InAl2P3 [Pmm2], -3.6% biaxial strain in the (010) plane; PBE; energy relative to the unstrained cell 28.32 meV/atom; mean in-plane stress, positive in tension -5.661 GPa
InAlSe3 [R32]; PBE; density 5.276 g/cm³; mean distance to the nearest neighbour 2.623 Å; lattice constant a 6.756 Å; lattice constant c 18.09 Å; mean distance from the Se site to its first shell of neighbours 2.643 Å
Co$_{2}$PtPd [Pmmm], (001) biaxial strain, ε = -1.5%; PBEsol; volume 12.5 Å³/atom
Al$_{3}$SbP$_{2}$ [Cc]; revTPSS (remark: doubtful); hole mass (harmonic mean over directions) 0.473 m_e
zinc-blende aluminum antimonide; PBE; calculated band gap 1.24 eV; vs measured: band gap = 1.65 eV (300 K)
TiNiSi$_{4}$ [Amm2], at 5 GPa; MACE-MPA-0 (machine-learned potential); volume 12.6 Å³/atom
LaYIn$_{2}$O$_{6}$ [P3m1], at 3 GPa; CHGNet 0.3.0 (machine-learned potential); volume 13.7 Å³/atom
2H-barium manganite [P6$_{3}$/mmc], ferromagnetic (0001) sheets with alternating magnetization; AM05 (remark: doubtful: it includes the strain energy of another functional's geometry); energy relative to the ferromagnetic start -283.6 meV per Mn atom
tungsten trioxide [Cmcm], +4.5% [001]/[100] shear strain; PBE; energy relative to the unstrained cell 5.810 meV/atom; shear stress 2.871 GPa
Mg$_{3}$Au [P6$_{3}$/mmc]; PET-MAD-S 1.6 (machine-learned potential); volume 19.9 Å³/atom; vs measured: volume = 19.72 Å³/atom (diffraction)
Mg$_{2}$PBr [R3m]; PBE+D3(BJ); bulk modulus 32 GPa
Co$_{3}$NiGe$_{4}$ [R3]; PET-OMAD-S (machine-learned potential); volume 12.0 Å³/atom
Bi$_{2}$Te [P4/nmm], at 2 GPa; r2SCAN+D3(BJ); density of states within about 0.2 eV of the Fermi level 0.521 states/eV per atom
potassium hexafluoroplatinate(IV) [P-3m1]; optB88-vdW (remark: doubtful); mean electron effective mass 3.20 m_e
In$_{7}$P$_{4}$As$_{3}$ [Cm]; PET-MAD-S 1.6 (machine-learned potential); volume 26.8 Å³/atom
MgZnGe2O4 [Cm]; r2SCAN; formation energy -1.59 eV/atom
CdCu$_{5}$ [P6/mmm]; PBEsol; density of states within about 0.2 eV of the Fermi level 0.340 states/eV per atom; shear modulus (Hill average) 47.09 GPa; Young's modulus (Hill average) 125.7 GPa; elastic constant C11 185.6 GPa; elastic constant C12 101.3 GPa; elastic constant C13 85.46 GPa
InVO$_{3}$ [R3c], -3.6% axial strain along [0001] at fixed cross-section; PBEsol; mean distance to the nearest neighbour 1.983 Å; shortest distance from O to its first shell of neighbours 1.954 Å; longest distance from O to its first shell of neighbours 2.342 Å
YScInN$_{3}$ [I4mm], +2% biaxial (100) strain at constant perpendicular cell length; HSE03; calculated smallest direct gap 1.520 eV
ZrGe3O8 [C222], -2% biaxial strain in the (100) plane; PBEsol; calculated smallest direct gap 2.707 eV
zinc-blende indium phosphide, under uniaxial strain of +2% in the [111] direction; PBEsol; lowest optical phonon at the zone centre (negative if imaginary) 287.5 cm⁻¹
Li2AuTl [F-43m]; PBEsol; density of states within about 0.2 eV of the Fermi level 0.302 states/eV per atom; mean Fermi velocity 10.38 10⁵ m/s; Drude plasma energy (mean over directions) 7.098 eV; resistivity times mean free path, ρλ (mean over directions) 10.42 10⁻¹⁶ Ω m²
boron arsenide [F-43m], constrained to the BP lattice; WC; mean electron effective mass 0.28 m_e
AuCu$_{3}$Sb$_{4}$ [P2/m]; PET-OMAD-S (machine-learned potential); formation energy -0.01 eV/atom
spinel silicon nitride; PBEsol; lattice constant a 7.746 Å; density 4.009 g/cm³; mean distance to the nearest neighbour 1.807 Å; vs measured: a = 7.738 Å (spinel-type high-pressure modification), density = 3.93 g/cm³ (γ, powder, X-ray density, X-ray diffraction)
RuCuCo [Imm2]; r2SCAN; calculated band gap 0.00 eV
ZrSi$_{2}$N$_{4}$ [R3m]; rev-vdW-DF2; mean electron effective mass 0.83 m_e
Ba$_{6}$SiGeO$_{10}$ [I-42m]; r2SCAN; lattice constant a 7.307 Å; lattice constant c 11.46 Å; density 5.888 g/cm³; mean distance to the nearest neighbour 2.141 Å; shortest distance from Si to its first shell of neighbours 1.647 Å; longest distance from Si to its first shell of neighbours 1.647 Å
B$_{2}$NP [R3m]; LDA; elastic constant C33 630.5 GPa; elastic constant C44 185.4 GPa
W$_{3}$Ti$_{4}$MoSi$_{8}$ [Pm], +1.6% biaxial (010) strain at constant perpendicular cell length; r2SCAN; mean distance to the nearest neighbour 2.519 Å; shortest distance from W to its first shell of neighbours 2.505 Å; longest distance from W to its first shell of neighbours 2.665 Å
glaserite-type K$_{3}$HoV$_{2}$O$_{8}$; PBE+U; formation energy -2.74 eV/atom
ordered Ge$_{1.5}$Si$_{1.5}$N$_{4}$ [P-6], (0001) biaxial strain, ε = +1.5%; PBEsol; mean electron effective mass 0.36 m_e